## orthorhombic Pb₅SSe₂Te₂ in Imm2
DFT-PBEsol results
mass per unit volume: 8.236 g/cm3
nearest-neighbor distance averaged over all atoms: 3.041 angstrom
lattice parameter a: 4.376 angstrom
cell length b: 6.229 angstrom
c-axis lattice parameter: 21.91 angstrom
Pb-site bond length averaged over the 6 nearest neighbours: 3.106 angstrom

## fcc Ti, under biaxial strain of -1.5% in the (110) plane
DFT-PBE results
mass per unit volume: 4.658 g/cm3
nearest-neighbor distance averaged over all atoms: 2.862 angstrom
minimum first-shell coordination distance d_min of Ti: 2.862 angstrom
longest center-to-vertex distance in the Ti coordination polyhedron: 2.947 angstrom
relative change in the (110) interplanar spacing: 1.431 %
measured: unstrained Ti (α (hcp), P63/mmc): density = 4.54 g/cm³ (293 K)

## MnSnCl6 in R3
rev-vdW-DF2 results
mass per unit volume: 3.175 g/cm3
nearest-neighbor distance averaged over all atoms: 2.480 angstrom
lattice parameter a: 6.322 angstrom
c-axis lattice parameter: 17.51 angstrom
Sn-site bond length averaged over the 6 nearest neighbours: 2.475 angstrom

## orthorhombic HfZrTi₂Se₈ in C222
DFT-r2SCAN results
mass per unit volume: 5.521 g/cm3
nearest-neighbor distance averaged over all atoms: 2.570 angstrom
lattice parameter a: 7.373 angstrom
cell length b: 11.03 angstrom
c-axis lattice parameter: 7.374 angstrom
Se-site bond length averaged over the 3 nearest neighbours: 2.604 angstrom

## rhombohedral Pt₄Na₇Sb in R3
DFT-PBEsol results
mass per unit volume: 5.727 g/cm3
nearest-neighbor distance averaged over all atoms: 2.726 angstrom
Na-site bond length averaged over the 4 nearest neighbours: 2.983 angstrom

## monoclinic Sn₃GeO₈ in Cm
DFT-PBEsol results
mass per unit volume: 5.941 g/cm3
nearest-neighbor distance averaged over all atoms: 1.979 angstrom
lattice parameter a: 10.70 angstrom
cell length b: 3.962 angstrom
c-axis lattice parameter: 7.877 angstrom
β (conventional cell): 111.3 degrees

## trigonal MgPb₅Se₃Te₃ in P3m1
DFT-PBEsol results
mass per unit volume: 6.104 g/cm3
nearest-neighbor distance averaged over all atoms: 2.885 angstrom
lattice parameter a: 4.350 angstrom
c-axis lattice parameter: 27.89 angstrom
Pb-site bond length averaged over the 4 nearest neighbours: 3.047 angstrom

## tetragonal Zn₂STe in P-4m2
DFT-PBEsol results
mass per unit volume: 5.177 g/cm3
nearest-neighbor distance averaged over all atoms: 2.426 angstrom
lattice parameter a: 4.048 angstrom
c-axis lattice parameter: 5.684 angstrom
Zn-site bond length averaged over the 4 nearest neighbours: 2.477 angstrom

## CuAu-ordered GaAlAs2 in P-4m2
DFT-PBE results
mass per unit volume: 4.327 g/cm3
nearest-neighbor distance averaged over all atoms: 2.483 angstrom

## rhombohedral WMo in R-3m
DFT-r2SCAN results
mass per unit volume: 14.29 g/cm3
nearest-neighbor distance averaged over all atoms: 2.716 angstrom
lattice parameter a: 2.994 angstrom
c-axis lattice parameter: 12.56 angstrom
smallest separation between any tungsten atom and another atom: 2.716 angstrom

## hexagonal GaAs in P6₃/mmc
DFT-PBE results
mass per unit volume: 6.058 g/cm3
nearest-neighbor distance averaged over all atoms: 2.708 angstrom
lattice parameter a: 3.762 angstrom
c-axis lattice parameter: 6.470 angstrom
smallest separation between any gallium atom and another atom: 2.708 angstrom
measured: GaAs (zincblende, F-43m): density = 5.32 g/cm³ (300 K)

## monoclinic MoZr₂Se₆ in C2/m
rVV10 results
remark: not the ground state
mass per unit volume: 5.725 g/cm3
nearest-neighbor distance averaged over all atoms: 2.664 angstrom
lattice parameter a: 19.16 angstrom
cell length b: 3.682 angstrom
c-axis lattice parameter: 6.186 angstrom
β (conventional cell): 90.15 degrees

## B1 ZrC
DFT-PBEsol results
mass per unit volume: 6.758 g/cm3
nearest-neighbor distance averaged over all atoms: 2.332 angstrom
lattice parameter a: 4.664 angstrom
C-site bond length averaged over the 6 nearest neighbours: 2.332 angstrom
measured: density = 6.56 g/cm³ (fcc), a = 4.696 Å (cubic, 298 K)

## tetragonal K₂BrI in P4/mmm
DFT-PBE results
mass per unit volume: 3.195 g/cm3
nearest-neighbor distance averaged over all atoms: 3.609 angstrom
lattice parameter a: 4.200 angstrom
c-axis lattice parameter: 8.396 angstrom
K-site bond length averaged over the 14 nearest neighbours: 3.878 angstrom

## cubic WNiAl₂ in Fm-3m
DFT-PBE results
mass per unit volume: 8.836 g/cm3
nearest-neighbor distance averaged over all atoms: 2.625 angstrom
lattice parameter a: 6.063 angstrom
W-site bond length averaged over the 8 nearest neighbours: 2.625 angstrom

## tetragonal AuInSe₂ in P-4m2
DFT-r2SCAN results
mass per unit volume: 7.057 g/cm3
nearest-neighbor distance averaged over all atoms: 2.610 angstrom
lattice parameter a: 4.263 angstrom
c-axis lattice parameter: 6.083 angstrom
Au-site bond length averaged over the 4 nearest neighbours: 2.601 angstrom

## rhombohedral Lu₂ScInN₄ in R3m
DFT-PBE results
mass per unit volume: 9.213 g/cm3
nearest-neighbor distance averaged over all atoms: 2.319 angstrom
lattice parameter a: 3.319 angstrom
c-axis lattice parameter: 32.06 angstrom
Lu-site bond length averaged over the 6 nearest neighbours: 2.347 angstrom

## Nb2Cu3Ag in R-3m
DFT-PBE results
mass per unit volume: 8.957 g/cm3
nearest-neighbor distance averaged over all atoms: 2.642 angstrom
lattice parameter a: 4.989 angstrom
c-axis lattice parameter: 12.49 angstrom
Cu-site bond length averaged over the 12 nearest neighbours: 2.729 angstrom

## Nb2S5 in P2/m
DFT-PBE results
mass per unit volume: 3.247 g/cm3
nearest-neighbor distance averaged over all atoms: 2.343 angstrom
lattice parameter a: 5.014 angstrom
cell length b: 4.731 angstrom
c-axis lattice parameter: 7.798 angstrom
β (conventional cell): 106.9 degrees

## L10 TiAl
DFT-PBE results
mass per unit volume: 3.835 g/cm3
nearest-neighbor distance averaged over all atoms: 2.824 angstrom
lattice parameter a: 2.824 angstrom
c-axis lattice parameter: 4.063 angstrom
smallest separation between any aluminum atom and another atom: 2.824 angstrom
measured: TiAl (tetragonal P4/mmm): a = 2.826, c = 4.074 Å (phase in multiphase Dy-doped Ti-Al alloy, XRD Rietveld refinement); TiAl (γ, tetragonal, P4/mmm): density = 3.84 g/cm³

## cubic MnFeCr₄S₈ in F-43m, -3% axial strain in the [110] direction
DFT-PBEsol results
remark: not the ground state
mass per unit volume: 3.998 g/cm3
nearest-neighbor distance averaged over all atoms: 2.311 angstrom
minimum first-shell coordination distance d_min of Mn: 2.302 angstrom
longest center-to-vertex distance in the Mn coordination polyhedron: 2.311 angstrom
mean transverse strain ε_trans: 0.936 %

## monoclinic Hg₂ZnS₃ in C2
DFT-PBE results
mass per unit volume: 6.147 g/cm3
nearest-neighbor distance averaged over all atoms: 2.376 angstrom
lattice parameter a: 6.219 angstrom
cell length b: 5.127 angstrom
c-axis lattice parameter: 9.597 angstrom
β (conventional cell): 96.51 degrees

## TaSnS2Se2 in P-6m2
PBE+D3(BJ) results
mass per unit volume: 6.683 g/cm3
nearest-neighbor distance averaged over all atoms: 2.605 angstrom
lattice parameter a: 3.502 angstrom
c-axis lattice parameter: 12.20 angstrom
Sn-site bond length averaged over the 6 nearest neighbours: 2.595 angstrom

## γ-Li₃PS₄
DFT-PBEsol results
mass per unit volume: 1.938 g/cm3
nearest-neighbor distance averaged over all atoms: 2.175 angstrom
lattice parameter a: 7.684 angstrom
cell length b: 6.542 angstrom
c-axis lattice parameter: 6.137 angstrom
Li-site bond length averaged over the 4 nearest neighbours: 2.428 angstrom
measured: a = 7.756, b = 6.563, c = 6.136 Å (298 K, time-of-flight neutron powder diffraction, on the paper's own axes)